DFT results

With DFT-HSE06, we obtain for In5Ta5O4(CN2)F20 in P4mm a theoretical direct gap E<sub>g</sub>^dir of 4.18 eV, a theoretical band gap with SOC of 4.02 eV, a crystallographic density D<sub>x</sub> of 4.23 g/cm3 and a formation energy ΔE<sub>cp</sub> relative to the most competing phases of 28 meV atom⁻¹.

With DFT-HSE06, we obtain for In1 S1 in I4/mcm a theoretical direct gap E<sub>g</sub>^dir of 0.69 eV and a theoretical band gap with SOC of 0.67 eV. Experimentally, In1 S1 (Pnnm) has a smallest direct gap of 2.44 eV (single crystal, 300 K, optical measurements). Experimentally, In1 S1 (orthorhombic, Pnnm) has a band gap of 2.11 eV (single crystal, 10 K, optical absorption).

Calculations on Be3 Se4 Zn1 in Pmm2 with DFT-HSE06 yield a theoretical direct gap E<sub>g</sub>^dir of 3.36 eV, a theoretical band gap with SOC of 3.26 eV, a crystallographic density D<sub>x</sub> of 4.59 g/cm3 and a formation energy ΔE<sub>cp</sub> relative to the most competing phases of 23 meV atom⁻¹.

With DFT-HSE06, we obtain for Cd2 La1 P3 Zn1 in Cmcm a theoretical direct gap E<sub>g</sub>^dir of 1.91 eV.

With DFT-HSE06, we obtain for ordered Hg<sub>0.5</sub>Cd<sub>0.5</sub>SiAs<sub>2</sub> in I-4 a theoretical direct gap E<sub>g</sub>^dir of 0.96 eV.

With r2SCANh, we obtain for As1 Hf1 Li1 O5 in Pnma a theoretical direct gap E<sub>g</sub>^dir of 5.63 eV, a crystallographic density D<sub>x</sub> of 5.66 g/cm3 and a formation energy ΔE<sub>cp</sub> relative to the most competing phases of 39 meV atom⁻¹.

Calculations on As1 Cd1 in Pbca with DFT-HSE06 yield a theoretical direct gap E<sub>g</sub>^dir of 0.84 eV.

With DFT-HSE06, we obtain for h-MgO in P63/mmc a theoretical direct gap E<sub>g</sub>^dir of 5.05 eV. In experiments on MgO (magnesia, Fm-3m), the band gap is 7.8 eV.